First-principles data

DFT-PBEsol run on NbTiC [I4₁md, #109], keeping the TiVC lattice finished: electrical resistivity at 300 K = 30.5 μΩ-cm
DFT-PBEsol run on GaAgCd₂Te₄ [I4̄2m, #121] finished: CBM effective mass = 0.05 m_e
TPSSh run on AlIn₄P₄As [Imm2, #44] finished: calculated E_gap = 1.40 eV
hybrid DFT (HSE06) run on Pt₆Fe₃Sc₂Zr [C2/m, #12] finished: mean density of states in a window of roughly ±0.4 eV centred on EF = 0.265 states/eV per atom, spin polarisation in the vicinity of the Fermi level = -35.19 %, largest atomic spin magnetic moment = 3.281 μB, mixing enthalpy with respect to P4/mmm ScFePt₂ and P4/mmm ZrFePt₂ = -9.454 meV/atom
PET-OMat-S (machine-learned potential) run on L21 InPd₂Gd, +2% (001) biaxial strain finished: V/N = 20.3 Å³ per atom [experiment: unstrained InPd2Gd (Fm-3m): volume = 19.27 Å³/atom (diffraction)]
AK13 run on SnMnSr₂O₆ [I4/m, #87], -2.4% (001) biaxial strain finished: magnetization M = 0.30 μB per atom
DFT-PBEsol run on PdNb₂ [I4/mcm, #140], -2.4% biaxial strain parallel to (001), zero out-of-plane strain (remark: without LO-TO splitting) finished: highest Γ-point phonon frequency = 315 cm⁻¹
PBEsol+SOC run on Pt₈Mn [I4/mmm, #139] finished: mean density of states in a window of roughly ±0.2 eV centred on EF = 1.224 states/eV per atom, largest atomic spin magnetic moment = 3.606 μB, largest single-atom μ_orb (magnitude) = 0.055 μB
RPA@r²SCAN run on Li6PO5Br [F-43m] finished: heat of formation = -2.37 eV per atom
MACE-MPA-0 (machine-learned potential) run on Ga₄La [I4/mmm, #139] finished: min. optical phonon freq. at Γ (imag. as negative) = 26.89 cm⁻¹
DFT (r2SCAN) run on omega-phase Ti, +1.5% strain along [0001], no Poisson relaxation finished: mean density of states in a window of roughly ±0.2 eV centred on EF = 0.852 states/eV per atom, average Fermi velocity = 2.296 10⁵ m/s, E_strain = 3.231 meV/atom, uniaxial tensile stress (negative in compression) = 3.880 GPa
DFT (r2SCAN) run on rhombohedral TiBaO₃ [R3m, #160], under uniaxial strain of -2.4% in the [11̄00] direction finished: E_strain = 5.511 meV/atom, uniaxial tensile stress (negative in compression) = -6.075 GPa